Computed values

* GaCu₂BTe₄ (I4̄, #82): PET-OMAD-S (machine-learned potential) lowest optical phonon at the zone centre (negative if imaginary) 57.15 cm⁻¹
* PbSb2O6-type CaSb2O6 (P-31m), +1.5% uniaxial strain along [1-100]: GGA-PBEsol lattice constant a 5.321 Å, lattice constant c 5.003 Å, density 5.193 g/cm³, mean distance to the nearest neighbour 2.047 Å, shortest distance from Ca to its first shell of neighbours 2.391 Å, longest distance from Ca to its first shell of neighbours 2.404 Å [experimental value: unstrained CaSb2O6 (P-31m): a = 5.24, c = 5.022 Å (294 K, diffraction)]
* KAlF₄ (potassium tetrafluoroaluminate) (I4̄m2, #119): PET-MAD-S 1.6+D3(BJ) (machine-learned potential) (remark: without LO-TO splitting) top optical phonon 790 cm⁻¹
* Sn₂Ag₃Li₃ (Pmm2, #25): GGA-PBE energy of formation -0.26 eV per atom
* HgBe3S3Se (P3m1): GGA-PBE hole mass (harmonic mean over directions) 0.680 m_e, shear modulus (Hill average) 41.46 GPa, Young's modulus (Hill average) 104.5 GPa, elastic constant C11 119.5 GPa, elastic constant C12 43.00 GPa
* In₆Se₅S, two-dimensional crystal, both in-plane lattice constants changed by +1%: r²SCAN energy relative to the unstrained cell 1.558 meV/atom, mean in-plane stress, positive in tension 0.741 N/m, hole mass (harmonic mean over directions) 3.561 m_e
* In2Ga3N5 (R3m), +3% shear strain between [1-100] and [11-20]: LDA (remark: doubtful: the gap is so narrow that the bands may be crossed or inverted) calculated band gap 0.13 eV [experimental value: In2Ga3N5 (alloy, P63mc): band gap = 2.05 eV (film, optical transmission)]
* Si2N2O (Cmc21), +1% uniaxial strain along [100]: PET-OMat-S (machine-learned potential) energy relative to the unstrained cell 1.002 meV/atom, uniaxial stress, positive in tension 2.700 GPa
* SnAgSc (P6̄2m, #189): rSCAN density of states within about 0.2 eV of the Fermi level 0.192 states/eV per atom
* TaZrPb₂O₆ (P4/mmm, #123), (001) in-plane biaxial strain of -2.25%: SevenNet-l3i5 (machine-learned potential) volume 13.9 Å³ per atom
* Ba2NdSbO6 (R-3), -2.4% uniaxial strain along [0001]: r2SCAN+D3(BJ) (remark: 4f moments left out) largest spin moment on one atom 0.000 μB
* LiNaAs₂Se₄ (Cm, #8): HSE calculated smallest direct gap 0.933 eV
* Co₂PtPbO₄ (P2/m, #10): GGA-PBE calculated band gap 0.00 eV
* Mn₄ScNaAs₄ (C2/m, #12): GGA-PBEsol lattice constant a 11.35 Å, lattice constant b 3.845 Å, lattice constant c 7.552 Å, density 6.276 g/cm³, mean distance to the nearest neighbour 2.465 Å, β of the conventional cell 109.4 °
* Pd₆GeSi₂ (P6̄2m, #189): LAK volume 15.3 Å³ per atom
* K2NiF4-type rubidium tetrafluoromanganate(II), (001) in-plane biaxial strain of +0.75%: LDA net moment 0.00 μB per atom